DFT results

PBE predicts that AlCu in P-6m2 has a formation energy of -0.13 eV/atom. In the lab, AlCu (η2, C2/m) shows a formation enthalpy of -39.9 kJ/mol, or -0.207 eV/atom. PBEsol gives HfSi₃O₈ in P2/m a formation energy of -2.90 eV/atom. LDA gives ZrIr4Ag in F-43m a formation energy of -0.21 eV/atom. PET-MAD-S 1.6 (machine-learned potential) predicts that Ru₃SiGe₄ in P3m1 has a formation energy of 0.07 eV/atom. RPBE gives a sheet of Ga2SeS a formation energy of -0.59 eV/atom. r2SCAN predicts that TiNbC₂ in R3̄m (remark: doubtful: it includes the strain energy of another functional's geometry) has a formation energy of -0.90 eV/atom. MACE-MPA-0 (machine-learned potential) gives Au₄Cu₂Pd₃In₃ in P3m1 a formation energy of 0.01 eV/atom. MACE-MPA-0 (machine-learned potential) predicts that Ge₂ZrTiO₆ in R3m has a formation energy of -2.44 eV/atom. PET-OMat-S (machine-learned potential) gives IrCo2NiGe4 in P4/mmm a formation energy of -0.02 eV/atom. LDA predicts that CdGeNAs in P3m1 (remark: doubtful: it includes the strain energy of another functional's geometry) has a formation energy of 0.09 eV/atom. PBEsol gives a 2D form of BiSbTe₃ a formation energy of -0.13 eV/atom. r2SCAN gives beta-silver iodide a formation energy of -0.42 eV/atom. Experimentally, AgI (P63mc) has a formation enthalpy of -14.9 kcal/mol (hexagonal). r2SCAN+D3(BJ) predicts that NbMoO₄ in Cmmm (remark: doubtful: it includes the strain energy of another functional's geometry) has a formation energy of -2.35 eV/atom. RPBE gives Na₃Li₃Sb₂ in P3m1 a formation energy of -0.49 eV/atom. MS2 predicts that LiRhGa₂ in Fm3̄m (remark: doubtful: it includes the strain energy of another functional's geometry) has a formation energy of -0.58 eV/atom. PW91 predicts that Ag₄CuNiGe₂ in Pmm2 (remark: doubtful: it includes the strain energy of another functional's geometry) has a formation energy of 0.11 eV/atom. PBEsol+SOC gives LiYAgP₂ in Pmmm (remark: doubtful: it includes the strain energy of another functional's geometry) a formation energy of -0.75 eV/atom. rSCAN predicts that HfZrN₂ in Cm (remark: doubtful: it includes the strain energy of another functional's geometry) has a formation energy of -2.01 eV/atom. WC predicts that L12 PdAu₃ in Pm3̄m (remark: doubtful: it includes the strain energy of another functional's geometry) has a formation energy of -0.06 eV/atom. In experiments on PdAu3 (alloy, Fm-3m), the formation enthalpy is -32 kJ/mol (298 K, direct reaction calorimetry). MS2 predicts that Mg₁₀AlAs in Amm2 (remark: doubtful: it includes the strain energy of another functional's geometry) has a formation energy of -0.03 eV/atom. WC predicts that NaLiLa₂Sn₄O₁₂ in Pm (remark: doubtful: it includes the strain energy of another functional's geometry) has a formation energy of -2.21 eV/atom. PBE gives SmMnB₄ in Pbam a formation energy of -0.57 eV/atom. SevenNet-l3i5 (machine-learned potential) gives Sr₂TiPbO₆ in P4/mmm a formation energy of -2.34 eV/atom. SevenNet-0 (machine-learned potential) gives TiMoB₃ in Cmcm a formation energy of -0.75 eV/atom. PET-MAD-S 1.6 (machine-learned potential) predicts that ZrNbCN in P4/mmm has a formation energy of -1.18 eV/atom. PET-MAD-S 1.6 (machine-learned potential) gives Zr₂Si₃C₅ in R3m a formation energy of -0.09 eV/atom. rVV10 predicts that beta-SnSe in Cmcm has a formation energy of -0.46 eV/atom. Measurements on SnSe (Cmcm) find a formation enthalpy of -94.5 kJ/mol (β, 298 K). PBE+U gives BiCr₂FeO₆ in R3 a formation energy of -1.96 eV/atom. vdW-DF-cx predicts that yttria (Y₂O₃) in P2₁/m has a formation energy of -3.88 eV/atom. Measurements on Y2O3 (C) find a formation enthalpy of -1905.3 kJ/mol (298 K). WC predicts that TaMoCo₆ in P4/mmm has a formation energy of -0.16 eV/atom. PBE+U predicts that Li₈Eu₂Nd₅Ge₁₀ in Cmmm has a formation energy of -0.64 eV/atom. PET-OMat-S (machine-learned potential) predicts that Fe₅Co₄Pt in P4/mmm has a formation energy of -0.07 eV/atom.